| Crystal | Space group | System | measured | Method | Remark | Result |
|---|---|---|---|---|---|---|
| monoclinic ordered Cd₀.₆Zn₀.₄S | C2 | substitutional P on the S site (site 2 of 3), doped with 10% phosphorus | - | HSE06 | - | calculated maximum gap around the Fermi energy 2.107 eV; calculated ε(lowest unoccupied) − ε(highest occupied) 0.000 eV |
| Sc5Si2Te | Fmmm | I substituting for Te, 1 in 4 | - | PBEsol | - | substitution energy 1.1 eV |
| orthorhombic CsKZnSn | Ama2 | - | - | HSE06 | - | calculated maximum gap around the Fermi energy 0.988 eV; calculated ε(lowest unoccupied) − ε(highest occupied) 0.988 eV |
| monoclinic hafnium trisulfide | P2₁/m | substitutional Bi on the Hf site, 1 out of 8 | - | HSE06 | doubtful: the k-points may have missed a band edge, or a crossing of bands | calculated ε(lowest unoccupied) − ε(highest occupied) 0.223 eV |
| cubic CuGaGe | F4̄3m | - | - | HSE06 | - | density of states within about 0.2 eV of the Fermi energy 0.276 states/eV per atom; average electron speed at the Fermi level 12.60 10⁵ m/s |
| ScZnGaAl | Pmmm | neutral Al-on-Ga antisite, 32-atom cell, from the pure elements | - | HSE06 | doubtful: it includes the strain energy of another functional's geometry | formation enthalpy 0.1 eV |
| D022 niobium trialuminide | I4/mmm | substitutional Rh on the Al site (site 2 of 2), 1 out of 27 | - | HSE06 | - | density of states within about 0.4 eV of the Fermi energy 0.283 states/eV per atom |
| cubic KAg₃ZrSe₄ | P4̄3m | - | - | MACE-MPA-0+D3(BJ) (machine-learned potential) | - | formation enthalpy -0.6 eV/atom |
| monoclinic ordered Cd₀.₆Zn₀.₄S₀.₆Te₀.₄ (010) | Cm | 8.3 Å thick film | - | HISS | - | calculated direct gap E_g,dir 3.028 eV |
| Ir3Pt | P4/mmm | (110) surface, 5.8 Å film | - | r2SCAN+SOC | - | density of states within about 0.2 eV of the Fermi energy 1.220 states/eV per atom |
| orthorhombic Mn₂Co₃Al (100) | Cmmm | 7.9 Å thick film | - | HSE06 | - | calculated energy band gap 0.0 eV |
| rhombohedral NiAgCu₃ (112̄0) | R3m | 7.8 Å thick film | - | r²SCAN | - | WF 4.3 eV |
| monoclinic ordered Mg₀.₃₇₅Cd₀.₂₅Zn₀.₃₇₅O | Pm | substitutional In on the Zn site (site 3 of 3), 1 out of 6 | - | HSE06 | - | calculated maximum gap around the Fermi energy 1.946 eV; calculated ε(lowest unoccupied) − ε(highest occupied) 0.000 eV |
| monoclinic Pd₃Ni₇ | C2/m | neutral vacant Ni site (site 4 of 4), supercell of 30 atoms | - | r²SCAN | doubtful: the k-mesh, or the interpolation on it, may be too coarse | total magnetization of the cell 18.72 Bohr magnetons |
| trigonal Ba₃Ga₃Si₂TaO₁₄ | P321 | substitutional Ge on the Ga site, 1 out of 6 | - | PBEsol | - | total magnetization of the cell 1 Bohr magnetons; maximum local spin moment 0.172 Bohr magnetons |
| monoclinic HgTl₂SnI₄ (010) | C2/m | 4.6 Å thick film | - | PBEsol | - | ionization energy 5.5 eV |
| tetragonal Ca₄MgAg | P4/mmm | substitutional Cd on the Ag site, 1 out of 4 | - | LDA | - | density of states within about 0.4 eV of the Fermi energy 0.937 states/eV per atom |
| tetragonal ZrTi₂Nb₂N₅ (110) | I4mm | 8.7 Å thick film | - | r²SCAN | - | calculated energy band gap 0.0 eV |
| rhombohedral ordered In₀.₅Ga₀.₅S₀.₂₅Te₀.₇₅ (112̄0) | R3m | 6.2 Å thick film | - | AM05 | doubtful: it includes the strain energy of another functional's geometry | surface energy σ 0.3 J/m² |
| triclinic Sb₆S₂Se₂Te₅ | P1̄ | neutral Se antisite on the Sb site (next to 1 S), 30-atom host supercell, chemical potentials taken from the elemental phases | - | LDA | doubtful: it includes the strain energy of another functional's geometry | formation enthalpy 1.3 eV |
| tetragonal MnRh₅Se₈ | I4̄m2 | - | - | HSE06 | doubtful | maximum local spin moment 4.167 Bohr magnetons |
| tetragonal Hf₃FePt₁₂ | P4/mmm | substitutional Ta on the Hf site (site 1 of 2), 1 out of 6 | - | optPBE-vdW | - | density of states within about 0.4 eV of the Fermi energy 0.510 states/eV per atom; spin polarisation in the vicinity of the Fermi level -38.27 %; total magnetization of the cell 9.456 Bohr magnetons; maximum local spin moment 3.358 Bohr magnetons |
| cubic Nb₈Mn₅Fe₃ | Pm3̄m | - | - | SevenNet-l3i5 (machine-learned potential) | - | mixing enthalpy with respect to Pm3̄m NbMn and Pm3̄m NbFe -6.818 meV per atom; ν_VRH 0.409; polycrystalline longitudinal sound velocity 5.284 km s⁻¹; polycrystalline transverse sound velocity 2.074 km s⁻¹; elastic-constant Debye temperature T_D 287.8 K |
| NiRe2O8 | P-3m1 | sheet, 1 layer | - | r2SCAN+rVV10 | - | formation enthalpy -1.6 eV/atom |
| TaPtSe3Te | Cm | Nb substituting for Ta, 25% Nb | - | LDA | - | density of states within about 0.4 eV of the Fermi energy 0.479 states/eV per atom |
| Sc5CoNi4 | P4/mmm | - | - | MACE-MPA-0 (machine-learned potential) | - | K_0 111 GPa |
| rhombohedral Au₂Ni₃Sn₂ | R3̄m | neutral Ni antisite on the Au site, 28-atom host supercell, chemical potentials taken from the elemental phases | - | HSE06 | doubtful: it includes the strain energy of another functional's geometry | formation enthalpy 0.5 eV |
| tetragonal Ni₃In | I4/mmm | - | Ni3In (P63/mmc): Debye temperature = 297 K (single crystal, calorimetric, low-temperature specific heat) | PBEsol | - | C33 209.6 GPa; C44 93.11 GPa; ν_VRH 0.352; polycrystalline longitudinal sound velocity 5.152 km s⁻¹; polycrystalline transverse sound velocity 2.464 km s⁻¹; elastic-constant Debye temperature T_D 355.8 K |
| Mg₂MnCl₆ | - | atomically thin sheet | - | r2SCAN+rVV10 | - | ionization energy 6.9 eV |
| monoclinic Y₈SbB₁₈ | C2/m | closely spaced impurity pair | - | PET-OMat-S (machine-learned potential) | - | pair association energy (negative favors association) 0.169 eV |
| Pd13Ni2 | P-1 | neutral Pd vacancy (site 4 of 7), 30-atom cell | - | optPBE-vdW | - | density of states within about 0.4 eV of the Fermi energy 1.608 states/eV per atom; spin polarisation in the vicinity of the Fermi level -28.91 %; total magnetization of the cell 11.08 Bohr magnetons; maximum local spin moment 0.960 Bohr magnetons |
| triclinic Ba₂LaRuO₆ | P1̄ | substitutional Cs on the Ba site, 1 out of 6 | - | r²SCAN | not the ground state | a-axis length 6.064 Å; b-axis length 6.072 Å; lattice parameter c 6.067 Å; average bond length at the dopant site (12 nearest neighbors) 3.151 Å; relative variation of the volume per atom 0.659 % |